When RhLi₄H₄ [I4/m] is calculated with DFT (r2SCAN), the average volume per atom is 8.8 Å^3/atom. In experiments on RhLi4H4 (I4/m), the volume is 9.18 Å³/atom (diffraction).
When beta-germanium diselenide (ISPIN = 1) is calculated with r2SCAN+rVV10, the average volume per atom is 29.4 Å^3/atom.
We ran r2SCAN+rVV10 on LaVP2 [Cm] and found that its average volume per atom is 20.8 Å^3/atom.
When CoSbO₄ [I4₁md] is calculated with r2SCAN+U, the average volume per atom is 10.8 Å^3/atom.